Computed values

rhombohedral magnesium zirconium trioxide (R-3), (10-14) facet | r²SCAN+rVV10 | surface energy σ 1.31 J/m^2
tetragonal Sb2O(SO4)2 (P4_12_12) | r²SCAN+rVV10 | mass density 4.11 g/cm3 | energy relative to competing phases -4 meV per atom | cohesive energy per atom 4.33 eV atom⁻¹
monoclinic CdAlSbS (Cc) | HSE | calculated Eg (direct) 1.77 eV | calculated band gap including spin-orbit coupling 1.62 eV
L12 Pd3Au (Pm-3m), (111) facet, slab: large | RPBE | DFT-RPBE OH adsorption energy 0.96 eV | DFT-RPBE OOH adsorption energy 4.11 eV | difference in adsorption energies ΔΔE_ads(OH − OOH) at the RPBE level -3.147 eV
monoclinic Ir16GaSi15 (Cm) | r²SCAN | E_f -0.71 eV atom⁻¹
triclinic Ni2Pd13 (P-1) | r²SCAN | cell volume per atom 14.5 Å^3/atom
tetragonal LiCu7P8N16 (I-4) | B3LYP | calculated band gap 3.93 eV
cubic Ca6TiO8 (Fm-3m), (311) facet | r²SCAN | surface energy σ 1.38 J/m^2
monoclinic BiInO4 (P2_1/c), element: O, hole: whole | r²SCAN, with a whole hole | O K-edge E0 (first inflection, FCH) 529.0 eV | energy of the first absorption maximum at the oxygen K edge in the full-core-hole (FCH) approximation 529.7 eV | O K-edge XANES first-peak cross section (full core hole) 0.571 Mb | energy of the strongest O K-edge peak (full core hole) 537.8 eV
triclinic ordered InTe0.5S2.5 (P1), point defect H_i | the study of a defect in DD-RSH-CAM (with r²SCAN+rVV10's lattice and size correction) | donor level below the CBM (DD-RSH-CAM) 1.21 eV | defect acceptor level above the VBM (DD-RSH-CAM) 1.91 eV | min(ET − EV, EC − ET) for the deepest defect level in DD-RSH-CAM 1.21 eV | H⁺ interstitial formation energy for EF at the top of the valence band (DD-RSH-CAM, chemical potential set by H2 gas) -1.20 eV
Ba3HfTa4O15 (P4/mbm) | r²SCAN+rVV10 | compression modulus 185 GPa
ZrOSe (P213) | r²SCAN | G-modulus 55 GPa | elastic modulus 145 GPa
orthorhombic Pb3CrO6 (Cmc2_1) | r²SCAN | net spin moment 0.00 μ_B/atom
orthorhombic ordered InAs0.25P0.75 (Amm2) | G0W0 with spin-orbit coupling | calculated band gap 1.07 eV
trigonal Mg2ZnAs2 (P3m1) | HSE | E_f -0.58 eV atom⁻¹
hexagonal Ti5Si3C (P6_3/mcm) | r²SCAN | elongation of the Wulff shape 1 | flatness of the equilibrium crystal shape 1.04 | largest {hkl} Wulff area fraction 33.3 % | weighted surface energy of the Wulff shape 2.21 J/m^2 | formation energy of a 5 nm nanoparticle -0.634 eV atom⁻¹ | sphericity of the equilibrium crystal shape 0.96
NaCo2Ga3 (Cmcm) | r²SCAN | net spin moment 0.00 μ_B/atom
monoclinic Y3FeGe3 (C2/m) | r²SCAN | energy cost of the most favourable interchange of two atoms of different species 1.60 eV
KAgZrS3 (Cmc21), no spin | r²SCAN+rVV10 | mass density 4.06 g/cm3 | cohesive energy per atom 4.57 eV atom⁻¹
trigonal Zr3C2N (P-3m1), point defect C_i | r²SCAN | single-atom carbon binding energy in the host -4.11 eV | volume change on inserting one C atom 11.8 Å³ | net cell magnetic moment change ΔM for one added C atom 0.00 Bohr magnetons
rock-salt SnSe (Fm-3m) | r²SCAN+rVV10 | compression modulus 56 GPa [experimental value: SnSe (GeS-type orthorhombic (Phase I), Pnma): bulk modulus = 39.8 GPa (powder, 300 K, EOS fit to synchrotron XRD P-V data)]
orthorhombic Ag3AsSe4 (Pmn2_1), (101) facet | r²SCAN+rVV10 | surface energy σ 0.39 J/m^2
tetragonal DyBi2O4Cl (P4/mmm) | HSE (remark: 4f levels left out) | calculated Eg (direct) 2.78 eV | calculated band gap including spin-orbit coupling 2.25 eV
9R-barium metasilicate, point defect Rh_Si | r²SCAN, against HSE06's band edges | donor ionisation energy (EC − ED) 4.60 eV | EA − EV 1.30 eV | deepest defect level measured from the nearest band edge 1.32 eV